Computed values

harmonic phonons in HSE06 (as a correction to r2SCAN's) run on chalcopyrite copper gallium sulfide (I-42d, No. 122), element: Cu finished: lowest optical phonon at Γ (negative if imaginary) by HSE06 = 80 cm⁻¹, highest phonon at Γ without the LO shift by HSE06 = 364 cm⁻¹, lowest phonon among the waves that double the cell (negative if imaginary) by HSE06 = 69 cm⁻¹, most imaginary phonon (negative, or 0 if there is none) by HSE06 = 0 cm⁻¹, top of the phonon spectrum by HSE06 = 394 cm⁻¹, mean phonon frequency by HSE06 = 216 cm⁻¹ [expt.: highest zone-centre phonon 372 cm⁻¹ (chalcopyrite, Raman spectroscopy)]
r²SCAN run on BiPbO₂Cl (P4/mmm, No. 123) finished: net magnetic moment = 0.00 μB per atom
r²SCAN run on Li3LaO3 (P21/m) finished: density = 4.15 g/cm³, energy above competing phases = 111 meV/atom, cohesive energy = 4.93 eV/atom
a constant relaxation time in r2SCAN with spin-orbit coupling run on Na2ThP2 (P-3m1), temperature: 600, doping: 21 finished: Seebeck coefficient with 10²¹ electrons per cm³ at 600 K from the bands alone = -146 μV/K, Seebeck coefficient with 10²¹ holes per cm³ at 600 K from the bands alone = 196 μV/K
r²SCAN run on mercury(II) metavanadate (HgV₂O₆) (C2/m, No. 12) finished: density-of-states mass of the electrons = 10.77 mₑ, electron mass in the lightest direction = 3.81 mₑ, electron mass in the heaviest direction = 28.61 mₑ, electrons' distance to the next band at their edge = 0.13 eV, density-of-states mass of the holes = 6.51 mₑ, hole mass in the lightest direction = 2.60 mₑ
r2SCAN+rVV10 run on tin(II) chloride fluoride (SnClF) (P4/nmm, No. 129) finished: density = 4.97 g/cm³, energy above competing phases = 36 meV/atom, cohesive energy = 3.71 eV/atom
GGA-PBEsol run on GaPtGe (F-43m, No. 216) finished: logarithmic mean energy of the phonons that couple = 11.2 meV, London penetration depth without defects = 37 nm, coherence length without defects = 629 nm, spread of the superconducting gap over the Fermi surface = 29 %, product of λ and the phonons' mean square energy = 132 meV²
GGA-PBEsol run on Bi₂LaLi (P4/nmm, No. 129) finished: resistivity at 300 K = 28.3 μΩ cm